Simulation summary

Task: estimate the DFT-LDA result for Sc4AsN3 (Cm).
Answer: theoretical minimum vertical band gap 1.473 eV

Task: estimate the DFT (r2SCAN) result for In3Al2P5 (R3m).
Answer: average volume per atom 24 Å³ per atom

Q: What does MACE-MPA-0 (machine-learned potential) give for MnSi (F-43m)?
A: The average volume per atom is 19 Å³ per atom.
Measurements on MnSi (P213) find a volume of 11.84 Å³/atom (diffraction).

Task: estimate the DFT (PBEsol) result for Al2TiO5 (Cmc21) (ε_[010] = +3%, uniaxial) (remark: doubtful).
Answer: direction-averaged hole mass mh (harmonic mean) 1.387 m0

Task: estimate the rSCAN result for CaH2O2 (P-3m1) (+1.5% biaxial strain in the (0001) plane).
Answer: effective mass of electrons 0.49 m0

Q: What does GFN1-xTB (tight binding) give for Mo3ReS8 (Imm2) (remark: doubtful: it relaxed to a cell whose proportions differ from the given one's by over 8%; without LO-TO splitting)?
A: The highest optical phonon frequency at Γ is 401 cm^-1.

Task: estimate the DFT (PBEsol) result for Ni2CuZn3 (P4/mmm).
Answer: lattice constant a 2.672 angstrom, unit-cell edge length c 9.907 angstrom, density ρ 8.854 g/cc, mean nearest-neighbor separation 2.495 angstrom, smallest first-neighbour distance of copper 2.567 angstrom and longest Cu bond length in the first coordination shell 2.672 angstrom

Task: estimate the DFT (PBEsol) result for 21R-SiC (ε_[1-100] = -3%, uniaxial).
Answer: energy difference ΔE with respect to the unstrained lattice 13.85 meV/atom and σ (uniaxial, tension positive) -14.24 GPa

Q: What does EAM (force field) give for L10 PtPd?
A: The average volume per atom is 15 Å³ per atom.

Q: What does SevenNet-l3i5 (machine-learned potential) give for BiYO2Te (I4mm)?
A: The second-order elastic constant C44 is 14.32 GPa, the Poisson's ratio (Voigt–Reuss–Hill average) is 0.319, the aggregate compressional wave velocity VP is 3.647 km s⁻¹, the transverse sound velocity vt of the polycrystalline aggregate is 1.882 km s⁻¹ and the Debye temperature from elastic constants is 229.4 K.

Q: What does DFT (PBE) give for In2AsSb (Cc)?
A: The enthalpy of formation is -0.1 eV/atom.

Task: estimate the DFT (PBEsol) result for SnZr3O8 (Amm2).
Answer: average volume per atom 11 Å³ per atom

Q: What does DFT (r2SCAN) give for PdNi3GeSi (Pmma)?
A: The average volume per atom is 12 Å³ per atom.

Q: What does SevenNet-l3i5 (machine-learned potential) give for HfNbNi2 (P4/mmm)?
A: The bulk modulus B0 is 172 GPa.

Q: What does r2SCAN+D3(BJ)-ATM give for zinc-blende CdS (F-43m)?
A: The orientationally averaged electronic relative permittivity εr,∞ is 5.481, the isotropically averaged refractive index n(λ → ∞) is 2.341 and the refractive index difference ne − no is 0.000.
Experiment gives it an electronic permittivity of 5.27 (zincblende) and a refractive index of 2.5 (hawleyite, at 589 nm). Experiment gives CdS (P63mc) a size of the birefringence of 0.018 (single crystal, at 650 nm).

Q: What does DFT (PBEsol) give for CuBiS2 (R3m)?
A: The average volume per atom is 23 Å³ per atom.
Experimentally, CuBiS2 (Pnma) has a volume of 21.81 Å³/atom (diffraction).

Task: estimate the DFT (PBEsol) result for Cd5Se4Te (I-4m2).
Answer: average volume per atom 29 Å³ per atom

Q: What does DFT (PBEsol) give for γ-Nb4N3 (I4/mmm) (+3% (001) biaxial strain)?
A: The electronic density of states near the Fermi level (within about 0.2 eV) is 0.429 states/eV per atom, the energy difference ΔE with respect to the unstrained lattice is 41.90 meV/atom and the direction-averaged in-plane stress σip (positive for tension) is 17.90 GPa.

Q: What does DFT (PBEsol) give for CuAsF4 (Cmmm)?
A: The average volume per atom is 13 Å³ per atom.

Q: What does WC give for Cd4Se3Te (P3m1) (remark: doubtful: it includes the strain energy of another functional's geometry)?
A: The enthalpy of formation is -0.5 eV/atom.

Q: What does DFT (PBEsol) give for NbMoN2 (P-6m2) (at 15 GPa)?
A: The theoretical band-gap energy is 0.0 eV.

Task: estimate the DFT (PBE) result for SrTiO3 (P4mm).
Answer: density ρ 4.946 g/cc, mean nearest-neighbor separation 2.078 angstrom, lattice constant a 3.932 angstrom, unit-cell edge length c 3.983 angstrom and average Sr-site bond length (4 nearest neighbors) 2.718 angstrom
As measured, SrTiO3 (Pm-3m) has a density of 5.12 g/cm³ (293 K).

Q: What does rev-vdW-DF2 give for AlB3P4 (Pmm2) (at 1.5 GPa) (remark: doubtful: the gap is so narrow that the bands may be crossed or inverted)?
A: The theoretical minimum vertical band gap is 0.445 eV.

Task: estimate the DFT (PBE) result for MnRuPt3Ni3 (P4mm) (+1% (001) biaxial strain).
Answer: theoretical band-gap energy 0.0 eV

Task: estimate the DFT (PBE) result for Ba2AsSbS6 (Fm-3m).
Answer: electronic density of states near the Fermi level (within about 0.2 eV) 0.422 states/eV per atom

Q: What does DFT (r2SCAN) give for SnSi3C4 (Amm2) (-0.8% uniaxial strain along [100])?
A: The effective mass of electrons is 0.29 m0.

Task: estimate the DFT (PBEsol) result for RuWCN (P-6m2).
Answer: enthalpy of formation 0.2 eV/atom

Q: What does Buckingham (force field) give for anatase TiO2 (I41/amd) (+1% biaxial strain in the (001) plane) (remark: without LO-TO splitting)?
A: The highest optical phonon frequency at Γ is 786 cm^-1.
Experimentally, unstrained TiO2 (anatase, I41/amd) has a highest zone-centre phonon of 639 cm⁻¹ (powder, Raman).

Task: estimate the MACE-MPA-0 (machine-learned potential) result for Sn2BiTaO6 (R-3).
Answer: G_VRH 19.80 GPa, Young's modulus E in the Hill approximation 54.47 GPa, second-order elastic constant C11 102.2 GPa, second-order elastic constant C12 91.32 GPa, second-order elastic constant C13 37.34 GPa and second-order elastic constant C33 123.2 GPa

Task: estimate the GLLB-SC result for a 2D sheet of SbNbC2 (uniaxially strained in-plane by -1.2%, normal to a shortest lattice vector).
Answer: direction-averaged hole mass mh (harmonic mean) 0.730 m0

Q: What does SevenNet-l3i5 (machine-learned potential) give for a 2D sheet of Al2PbGeI2?
A: The enthalpy of formation is -0.1 eV/atom.

Task: estimate the DFT-LDA result for a 2D sheet of SnBiInTe4 (remark: doubtful).
Answer: E_vac − E_VBM 5.0 eV